Calculated properties

crystal & space group & system & functional & remark & result & expt. \\
\hline
CuCrO2 & Cmcm & - & r²SCAN & - & average volume per atom 10.8 A^3/atom & CuCrO2 (R-3m): volume 10.91 Å³/atom (diffraction) \\
Ga₃BN₃P & P3m1 & - & r2SCANh & - & calculated Eg 1.30 eV & - \\
SrNiAuCd & R3m & - & LDA & doubtful: it includes the strain energy of another functional's geometry & formation enthalpy -0.26 eV/atom & - \\
ScAlO₃ & P2₁/m & (100) in-plane biaxial strain of +1.5% & HSE & - & calculated minimum direct energy gap 6.805 eV & - \\
TaSnSe₄ & P2/m & - & rVV10 & - & average volume per atom 26.0 A^3/atom & - \\
ScIn₃BN₅ & R3m & - & HSE & - & wavenumber of the lowest-lying optical phonon at the Brillouin zone centre (negative if imaginary) -330.5 cm⁻¹ & - \\
CaZrB4 & P6/mmm & - & HSE & - & bulk elastic modulus 175 GPa & - \\
Cs₂CuPbF₆ & Fm-3m & in the Cs₂AgPbF₆ lattice & GGA-PBEsol & - & net spin moment 0.10 μB/atom & - \\
GdCuOSe & P4/nmm & ε_[100] = +0.75%, uniaxial & AM05+U & - & maximum site-projected spin moment 6.864 μB & - \\
Hf2GaN & P63/mmc & - & PET-OMAD-S (machine-learned potential) & - & C44 106.2 GPa; Poisson's ratio νH in the Hill approximation 0.259; longitudinal sound speed in the polycrystalline material 4.707 km/s; S-wave velocity of the polycrystalline material 2.683 km/s; Debye temperature (elastic) 358.7 K & - \\
HfTiNbSn & P4mm & - & GGA-PBEsol & - & bulk resistivity at room temperature 30.7 uOhm cm & - \\
HfTaMo₂ & Fm-3m & - & GGA-PBEsol & - & wavenumber of the lowest-lying optical phonon at the Brillouin zone centre (negative if imaginary) 155.3 cm⁻¹; λ 0.662; mean free path of electrons at 300 K 5.353 nm & - \\